{"compound": "monoclinic Hf1 O8 Ti3", "space_group": "P2", "system": "+1% strain applied along the [001] axis", "method": "GFN1-xTB (tight binding)", "volume [Å³/atom]": 9.7}
{"compound": "trigonal Cr1 N3 Nb1 Ti1", "space_group": "P3m1", "method": "DFT-PBEsol", "volume [Å³/atom]": 9.4}
{"compound": "HfV4C2N3", "space_group": "R3m", "system": "at 8 GPa", "method": "PET-MAD-S 1.6 (machine-learned potential)", "volume [Å³/atom]": 9.1}
{"compound": "tetragonal Ag1 In1 O1", "space_group": "P4/mmm", "method": "RPBE", "volume [Å³/atom]": 19.0}
{"compound": "hexagonal Co6 Ge6 Zr1", "space_group": "P6/mmm", "system": "biaxially strained by +1% in the (0001) plane", "method": "r2SCAN+rVV10", "volume [Å³/atom]": 13.0, "measured": "unstrained Co6 Ge6 Zr1 (P6/mmm): volume 13.32 Å³/atom (diffraction)"}
{"compound": "MnPtTe2", "space_group": "Pmma", "method": "PET-OMat-S (machine-learned potential)", "volume [Å³/atom]": 22.1}
{"compound": "tetragonal Au6 Mg1 Zn1", "space_group": "P4/mmm", "method": "DFT-PBEsol", "volume [Å³/atom]": 16.5}
{"compound": "monoclinic Au2 Co1 Ni1 Sn4", "space_group": "P2/m", "system": "biaxially strained by +2% in the (100) plane", "method": "DFT-PBEsol", "volume [Å³/atom]": 19.6}
{"compound": "tetragonal Cd1 Si1 Ti2", "space_group": "P4/mmm", "method": "DFT-PBEsol", "volume [Å³/atom]": 16.0}
{"compound": "orthorhombic Al1 As1 Ni2", "space_group": "Pmc2_1", "system": "biaxially strained by +3% in the (100) plane", "method": "DFT-PBEsol", "volume [Å³/atom]": 13.3}
{"compound": "Ti5SnN6", "space_group": "C2/m", "method": "PET-MAD-S 1.6 (machine-learned potential)", "volume [Å³/atom]": 10.1}
{"compound": "rhombohedral As1 F1 Zn2", "space_group": "R3m", "system": "pressure: 2 GPa", "method": "PET-OMAD-S (machine-learned potential)", "volume [Å³/atom]": 15.6}
{"compound": "trigonal Al1 As1 P2 Sb2", "space_group": "P3m1", "method": "PET-MAD-S 1.6 (machine-learned potential)", "volume [Å³/atom]": 30.3}
{"compound": "HfSi4C3Ge2", "space_group": "R3m", "method": "rev-vdW-DF2", "volume [Å³/atom]": 14.6}
{"compound": "cubic Ca1 Cu3 O12 Ru4", "space_group": "Im-3", "method": "LAK", "remark": "doubtful: the cell isn't fully relaxed", "volume [Å³/atom]": 10.6, "measured": "volume 10.25 Å³/atom (diffraction)"}
{"compound": "WMoO6", "space_group": "P21/m", "system": "at 12 GPa", "method": "SevenNet-0 (machine-learned potential)", "volume [Å³/atom]": 13.7}